Simulation summary

3C-SiC [F-43m]; GFN1-xTB (tight binding); polycrystalline shear modulus in the Voigt-Reuss-Hill approximation 137.3 GPa; E$_{Hill}$ 336.7 GPa; total energy per atom referenced to the wurtzite (B4) structure -40.90 meV/atom; VRH Poisson's ratio 0.226; Vickers hardness (empirical model) 20.74 GPa [lab value: shear modulus 192 GPa (zinc blende (3C, beta), quoted earlier experiment), Young's modulus 400 GPa (β, ceramic), Poisson's ratio 0.19 (β), Vickers hardness 26 GPa (β)]
zinc-blende SiGe; PBE; polycrystalline shear modulus in the Voigt-Reuss-Hill approximation 55.98 GPa; E$_{Hill}$ 134.1 GPa; total-energy difference E − E_R-3m 3.48 meV/atom
CrN [I4/mmm]; CHGNet 0.3.0 (machine-learned potential); polycrystalline shear modulus in the Voigt-Reuss-Hill approximation 40.21 GPa; E$_{Hill}$ 111.2 GPa; VRH Poisson's ratio 0.383; isotropic aggregate V$_{P}$ 5.899 km s⁻¹; polycrystalline transverse sound velocity 2.570 km s⁻¹; θ$_{D}$^el 415.4 K [lab value: CrN (Fm-3m): Young's modulus 400 GPa (298 K), Poisson's ratio 0.22 (film)]
Ga4Te2SeS [Pm]; MACE-MPA-0+D3(BJ) (machine-learned potential); polycrystalline shear modulus in the Voigt-Reuss-Hill approximation 20.48 GPa; E$_{Hill}$ 51.40 GPa; VRH Poisson's ratio 0.255; isotropic aggregate V$_{P}$ 3.485 km s⁻¹; polycrystalline transverse sound velocity 2.000 km s⁻¹; θ$_{D}$^el 222.8 K
B2NP [P-6m2]; LDA; polycrystalline shear modulus in the Voigt-Reuss-Hill approximation 52.03 GPa; E$_{Hill}$ 133.3 GPa; c$_{11}$ 470.9 GPa; c$_{12}$ 238.9 GPa; c$_{13}$ -3.64 GPa; c$_{33}$ 48.12 GPa
Pt$_{2}$Pd$_{2}$GeSi$_{3}$ [Pm]; PET-OMat-S (machine-learned potential); polycrystalline shear modulus in the Voigt-Reuss-Hill approximation 56.08 GPa; E$_{Hill}$ 149.5 GPa; VRH Poisson's ratio 0.333; isotropic aggregate V$_{P}$ 4.712 km s⁻¹; polycrystalline transverse sound velocity 2.356 km s⁻¹; θ$_{D}$^el 314.8 K
WZ InAs; PET-MAD-S 1.6 (machine-learned potential); polycrystalline shear modulus in the Voigt-Reuss-Hill approximation 26.85 GPa; E$_{Hill}$ 69.51 GPa; ΔE relative to the ZB phase 4.02 meV/atom; VRH Poisson's ratio 0.294; Vickers hardness (empirical model) 4.055 GPa; isotropic aggregate V$_{P}$ 4.076 km s⁻¹ [lab value: InAs (F-43m): shear modulus 28 GPa, Young's modulus 74 GPa, Poisson's ratio 0.282 (isotropic average of measured elastic constants), Knoop hardness 330 kgf/mm² (298 K), longitudinal speed of sound 4.35 km/s]
Cd$_{3}$Be$_{3}$SSe$_{5}$ [P3m1]; MACE-MPA-0+D3(BJ) (machine-learned potential); polycrystalline shear modulus in the Voigt-Reuss-Hill approximation 10.53 GPa; E$_{Hill}$ 29.95 GPa; c$_{11}$ 89.03 GPa; c$_{12}$ 45.78 GPa; c$_{13}$ 43.04 GPa; c$_{33}$ 148.2 GPa
beta-PbO$_{2}$; PBE; polycrystalline shear modulus in the Voigt-Reuss-Hill approximation 42.83 GPa; E$_{Hill}$ 114.0 GPa; c$_{11}$ 121.8 GPa; c$_{12}$ 93.61 GPa; c$_{13}$ 98.66 GPa; c$_{33}$ 233.8 GPa
LiBPbO$_{4}$ [I-4]; SevenNet-l3i5+D3(BJ) (machine-learned potential); polycrystalline shear modulus in the Voigt-Reuss-Hill approximation 30.05 GPa; E$_{Hill}$ 78.97 GPa; c$_{11}$ 120.1 GPa; c$_{12}$ 49.46 GPa; c$_{13}$ 55.93 GPa; c$_{33}$ 82.30 GPa
WNbAl10 [P312]; SevenNet-l3i5 (machine-learned potential); polycrystalline shear modulus in the Voigt-Reuss-Hill approximation 36.45 GPa; E$_{Hill}$ 99.24 GPa; c$_{11}$ 164.3 GPa; c$_{12}$ 109.9 GPa; c$_{13}$ 86.63 GPa; c$_{33}$ 178.3 GPa
RbMgF$_{3}$ [Pm-3m], lattice fixed to that of KMgF$_{3}$; PET-MAD-S 1.6 (machine-learned potential); polycrystalline shear modulus in the Voigt-Reuss-Hill approximation 60.70 GPa; E$_{Hill}$ 152.0 GPa; c$_{11}$ 181.0 GPa; c$_{12}$ 62.53 GPa; c$_{44}$ 61.67 GPa; VRH Poisson's ratio 0.252
Na$_{3}$AsS$_{4}$ [P-43m]; SevenNet-l3i5 (machine-learned potential); polycrystalline shear modulus in the Voigt-Reuss-Hill approximation 1.67 GPa; E$_{Hill}$ 4.53 GPa; c$_{11}$ 12.52 GPa; c$_{12}$ 1.74 GPa; c$_{44}$ 0.54 GPa; VRH Poisson's ratio 0.359
RbKNb$_{2}$O$_{6}$ [P4/mmm]; PBEsol; polycrystalline shear modulus in the Voigt-Reuss-Hill approximation 121.0 GPa; E$_{Hill}$ 299.3 GPa; c$_{11}$ 343.4 GPa; c$_{12}$ 143.9 GPa; c$_{13}$ 79.85 GPa
HfZrTi2N4 [Pmmm]; MACE-MPA-0 (machine-learned potential); polycrystalline shear modulus in the Voigt-Reuss-Hill approximation 131.3 GPa; E$_{Hill}$ 337.2 GPa; VRH Poisson's ratio 0.285; isotropic aggregate V$_{P}$ 7.385 km s⁻¹; polycrystalline transverse sound velocity 4.053 km s⁻¹; θ$_{D}$^el 605.8 K
Ta$_{2}$O$_{5}$ [Pmmn]; r2SCAN; polycrystalline shear modulus in the Voigt-Reuss-Hill approximation 63.97 GPa; E$_{Hill}$ 174.6 GPa; VRH Poisson's ratio 0.365; isotropic aggregate V$_{P}$ 6.296 km s⁻¹; polycrystalline transverse sound velocity 2.903 km s⁻¹ [lab value: Ta2O5 (amorphous): Young's modulus 140 GPa (500 nm thick deposited film, nanoindentation); Ta2O5 (phase not stated): shear modulus 58 GPa (effective C44 of textured sputtered film, surface acoustic waves), Poisson's ratio 0.23 (deposited film), longitudinal speed of sound 4.8 km/s (textured sputtered film, surface acoustic waves), transverse speed of sound 2.6 km/s (textured polycrystalline sputtered film)]
Ta$_{6}$AlSnC$_{4}$ [P-6m2]; PET-OMAD-S (machine-learned potential); polycrystalline shear modulus in the Voigt-Reuss-Hill approximation 91.69 GPa; E$_{Hill}$ 239.5 GPa; c$_{11}$ 316.9 GPa; c$_{12}$ 115.7 GPa; c$_{13}$ 170.4 GPa; c$_{33}$ 311.0 GPa
Hg$_{4}$SeTe$_{3}$ [P-4m2]; Stillinger-Weber (force field); polycrystalline shear modulus in the Voigt-Reuss-Hill approximation 15.21 GPa; E$_{Hill}$ 40.96 GPa; c$_{11}$ 66.60 GPa; c$_{12}$ 29.76 GPa; c$_{13}$ 36.85 GPa; c$_{33}$ 59.38 GPa
rock-salt ZrN; CHGNet 0.3.0 (machine-learned potential); polycrystalline shear modulus in the Voigt-Reuss-Hill approximation 48.02 GPa; E$_{Hill}$ 134.3 GPa; c$_{11}$ 289.8 GPa; c$_{12}$ 185.0 GPa; c$_{44}$ 45.29 GPa; VRH Poisson's ratio 0.398 [lab value: shear modulus 160 GPa, Young's modulus 510 GPa (fcc), C11 471 GPa (rock salt), C12 88 GPa (rock salt), C44 138 GPa (295 K, neutron scattering), Poisson's ratio 0.25]
Sc$_{3}$TiN$_{4}$ [Pm-3m]; PET-OMAD-S (machine-learned potential); polycrystalline shear modulus in the Voigt-Reuss-Hill approximation 185.7 GPa; E$_{Hill}$ 440.7 GPa; c$_{11}$ 486.3 GPa; c$_{12}$ 108.0 GPa; c$_{44}$ 183.5 GPa
Nb$_{4}$AsP$_{3}$ [Cm]; MACE-MPA-0 (machine-learned potential); polycrystalline shear modulus in the Voigt-Reuss-Hill approximation 104.5 GPa; E$_{Hill}$ 267.5 GPa
Pt$_{4}$GeSi$_{3}$ [Pm]; MACE-MPA-0 (machine-learned potential); polycrystalline shear modulus in the Voigt-Reuss-Hill approximation 60.95 GPa; E$_{Hill}$ 164.5 GPa
Cd$_{2}$ZnS$_{2}$Se [P3m1]; PBE; polycrystalline shear modulus in the Voigt-Reuss-Hill approximation 19.19 GPa; E$_{Hill}$ 51.39 GPa; c$_{11}$ 80.34 GPa; c$_{12}$ 37.98 GPa; c$_{13}$ 36.26 GPa
LaIn$_{2}$Sn [P4/mmm]; PET-MAD-S 1.6 (machine-learned potential); polycrystalline shear modulus in the Voigt-Reuss-Hill approximation 25.49 GPa; E$_{Hill}$ 63.69 GPa; c$_{11}$ 74.24 GPa; c$_{12}$ 34.57 GPa; c$_{13}$ 25.95 GPa; c$_{33}$ 62.55 GPa